DFT results

cubic SiP$_4$Se$_8$ (#216) | the RPA on formation and cohesion (on r2SCAN's orbitals) | cohesive energy E$_{coh}$ from ACFDT-RPA: 2.84 eV atom⁻¹ | formation energy E$_f$ at the RPA level: -0.01 eV atom⁻¹
hexagonal CaRh$_6$Ge$_3$Sb (#187) | the RPA on formation and cohesion (on r2SCAN's orbitals) | cohesive energy E$_{coh}$ from ACFDT-RPA: 5.15 eV atom⁻¹ | formation energy E$_f$ at the RPA level: -0.62 eV atom⁻¹
triclinic Li$_3$Ga(BO$_3$)$_2$ (#2) | the RPA on formation and cohesion (on r2SCAN's orbitals) | cohesive energy E$_{coh}$ from ACFDT-RPA: 5.23 eV atom⁻¹ | formation energy E$_f$ at the RPA level: -2.482 eV atom⁻¹
monoclinic ordered Sr$_{0.25}$Ca$_{0.75}$RuO$_3$ (#6) | the RPA on formation and cohesion (on r2SCAN's orbitals) | cohesive energy E$_{coh}$ from ACFDT-RPA: 5.05 eV atom⁻¹ | formation energy E$_f$ at the RPA level: -1.95 eV atom⁻¹
CuTaNbS4 (P3m1) | the RPA on formation and cohesion (on r2SCAN's orbitals) | cohesive energy E$_{coh}$ from ACFDT-RPA: 5.22 eV atom⁻¹ | formation energy E$_f$ at the RPA level: -1.05 eV atom⁻¹
orthorhombic iron cobalt boride (FeCoB$_2$) (#31) | the RPA on formation and cohesion (on r2SCAN's orbitals) | cohesive energy E$_{coh}$ from ACFDT-RPA: 5.15 eV atom⁻¹
tetragonal ordered MgSe$_{0.5}$S$_{0.5}$ (#115) | the RPA on formation and cohesion (on r2SCAN's orbitals) | cohesive energy E$_{coh}$ from ACFDT-RPA: 3.57 eV atom⁻¹ | formation energy E$_f$ at the RPA level: -1.61 eV atom⁻¹
CdTe (cadmium(II) telluride) | the RPA on formation and cohesion (on r2SCAN's orbitals) | cohesive energy E$_{coh}$ from ACFDT-RPA: 2.14 eV atom⁻¹ | formation energy E$_f$ at the RPA level: -0.53 eV atom⁻¹; vs experiment: cohesive energy 2.06 eV per atom (heats of formation), formation enthalpy -92.5 kJ/mol (single crystal, 298 K)
c-boron nitride | the RPA on formation and cohesion (on r2SCAN's orbitals) | cohesive energy E$_{coh}$ from ACFDT-RPA: 6.49 eV atom⁻¹ | formation energy E$_f$ at the RPA level: -1.31 eV atom⁻¹; vs experiment: cohesive energy 6.76 eV per atom (with the zero-point energy taken out), formation enthalpy -266.1 kJ/mol (cubic (c-BN), 298 K)
Co8Pt3 (C2/m) | the RPA on formation and cohesion (on r2SCAN's orbitals) | cohesive energy E$_{coh}$ from ACFDT-RPA: 4.71 eV atom⁻¹
rhombohedral TlFe(BO$_3$)$_2$ (#148) | the RPA on formation and cohesion (on r2SCAN's orbitals) | cohesive energy E$_{coh}$ from ACFDT-RPA: 5.17 eV atom⁻¹ | formation energy E$_f$ at the RPA level: -1.93 eV atom⁻¹
trigonal FeCoGa intermetallic (#164) | the RPA on formation and cohesion (on r2SCAN's orbitals) | cohesive energy E$_{coh}$ from ACFDT-RPA: 3.88 eV atom⁻¹